formula, symmetry, case, theory, remark, result, measured
Fe2SbAsS2, Pc, -, GGA-PBE, -, ΔEf -0.39 eV per atom, -
(110)-oriented YAl2N3 surface, "Cmc21, orthorhombic", 10.0 Å thick, GGA-PBEsol, -, electron affinity (EA) 1.73 eV, -
Tl2ZnGeSe4, "I-42m, tetragonal", "neutral Vac_{Zn} center, 32-atom host supercell", GGA-PBEsol, -, average outward breathing displacement of the defect's nearest neighbours 0.227 Å; greatest distance moved by any host atom 0.431 Å, -
(100)-oriented rutile GeO2 surface, -, 4.5 Å thick, PBE+D3(BJ), -, calculated band gap 2.48 eV, "bulk GeO2 (rutile, P42/mnm): band gap 4.68 eV (10 K, optical absorption)"
Sc2InN3, "C2/m, monoclinic", -, GGA-PBEsol, -, lattice parameter along the a axis 13.98 Å; b lattice parameter 3.214 Å; unit cell dimension c 6.377 Å; calculated density 5.886 g/cm³; mean nearest-neighbour distance 2.228 Å; conventional unit cell angle β 103.7 deg, -
GeSi2N4, "Imma, orthorhombic", "O_{N} center (next to 1 Ge and 3 Si), 1-in-16 replacement", r2SCAN meta-GGA, -, substitution energy E_sub -0.43 eV, -
(10-10)-oriented Al2S3 surface, "R-3c, rhombohedral", 7.0 Å thick, PW91, -, calculated min. direct gap 2.293 eV, "bulk Al2S3 (α, P61): band gap 4.1 eV (300 K)"
(110)-oriented B2 CaCd surface, "Pm-3m, cubic", 8.0 Å thick, PET-OMat-S (machine-learned potential), -, surface energy γ 0.53 J m⁻², -
Al2Se3, Cc, "neutral Se vacancy (site 3 of 3), 30-atom cell, Se-rich", r2SCAN meta-GGA, -, energy of formation 2.77 eV, -
Mo3CoB3, "Cmcm, orthorhombic", -, r2SCAN meta-GGA, -, V/N 10.2 A^3/atom, -
ordered Mg1.5Zn0.5SO, "Cmmm, orthorhombic", -, SevenNet-0 (machine-learned potential), -, ΔEf -1.46 eV per atom, -
ZnS, -, "(10-10)-oriented film, thickness t ≈ 13 Å", PBE+D3(BJ), -, calculated min. direct gap 2.172 eV, -
CuNi3, -, "(111)-oriented film, thickness ≈ 8 Å, Pt substituted for the outermost Cu", r2SCAN meta-GGA, -, net magnetization 0.60 Bohr magnetons per atom, -
SrCu2O3, "Pmmn, orthorhombic", "La_{Sr} center, 1-in-8 replacement", GGA-PBE, -, electronic DOS in a window of about ±0.4 eV centered on the Fermi energy 0.321 states/eV per atom, -
ordered PtS0.25Se1.75, "Pm, monoclinic", "2D sheet, N = 2 layers", r2SCAN meta-GGA, doubtful, electron affinity (EA) 4.58 eV, -
LiPbN, "P42/mmc, tetragonal", -, revTPSS, -, electronic DOS in a window of about ±0.4 eV centered on the Fermi energy 0.258 states/eV per atom, -
(11-20)-oriented FeMo2 surface, "P-3m1, trigonal", 4.3 Å thick, GGA-PBEsol, -, mean nearest-neighbour distance 2.499 Å; slab thickness d between the centres of the outermost atoms 2.073 Å; minimum interatomic distance 2.491 Å, -
(111)-oriented fluorite-type NiSi2 surface, -, 12.4 Å thick, vdW-DF-cx, -, electronic DOS in a window of about ±0.2 eV centered on the Fermi energy 0.329 states/eV per atom, -
orthorhombic GeS, "Pnma, orthorhombic", "2D sheet, N = 2 layers", DFT-LDA, -, E_vac − E_VBM 5.13 eV, "GeS (orthorhombic (GeS-type, Pnma)): ionisation energy 5.7 eV (photoemission)"
Ge2Bi2InGaSe8, -, sheet, optB88-vdW, doubtful: it includes the strain energy of another functional's geometry, enthalpy of mixing from the two-dimensional end members GeBiInSe4 and GeBiGaSe4 of the same structure type 2.581 meV atom⁻¹, -
Ti2PtNiSi2, Pmc21, -, PET-OMat-S+D3(BJ) (machine-learned potential), -, incompressibility 193 GPa, -
ScGa3O6, R3, -, GGA-PBE, doubtful: it includes the strain energy of another functional's geometry, ΔEf -2.17 eV per atom, -
Ti2O, -, "(10-10)-oriented film, thickness t ≈ 10 Å", PW91, -, electronic DOS in a window of about ±0.2 eV centered on the Fermi energy 1.239 states/eV per atom, -
MoW2S3Se3, -, 2D sheet, Stillinger-Weber (force field), doubtful: the cell and its end members may not have kept one structure, enthalpy of mixing from the two-dimensional end members WSSe and MoSSe of the same structure type 0.046 meV atom⁻¹, -
Cs2HgCl4, "P21, monoclinic", -, GGA-PBEsol, -, ΔEf -1.51 eV per atom, -
RuV2WO10, "Pmn21, orthorhombic", -, r2SCAN meta-GGA, -, ΔEf -1.95 eV per atom, -
GaAl2N3, "Cm, monoclinic", "neutral Vac_{Ga} center (site 2 of 2), 36-atom simulation cell, with respect to the elemental phases", GGA-PBE, -, energy of formation 7.04 eV, -
(11-20)-oriented hexagonal-diamond Ge surface, -, 6.0-Å-thick slab passivated with hydrogen, GGA-PBEsol, -, surface energy referenced to the bulk and molecular H2 0.363 J m⁻², -
(10-10)-oriented WCu5 surface, "P6322, hexagonal", 7.8 Å thick, revPBE, doubtful: it includes the strain energy of another functional's geometry, surface energy γ 2.17 J m⁻², -
MoSiC2, P63mc, -, rSCAN, -, electronic DOS in a window of about ±0.4 eV centered on the Fermi energy 0.393 states/eV per atom, -
Sc2Ge2S5, P-3m1, "sheet, 2 layers", vdW-DF-cx, -, cleavage energy 0.36 J m⁻², -
ordered Hf0.5Ti0.5O2, "C2/m, monoclinic", -, GGA-PBE, -, lattice parameter along the a axis 10.94 Å; b lattice parameter 3.945 Å; unit cell dimension c 7.733 Å; calculated density 6.172 g/cm³; mean nearest-neighbour distance 1.959 Å; conventional unit cell angle β 110.5 deg, Hf0.5Ti0.5O2 (Pbcn): density 7.21 g/cm³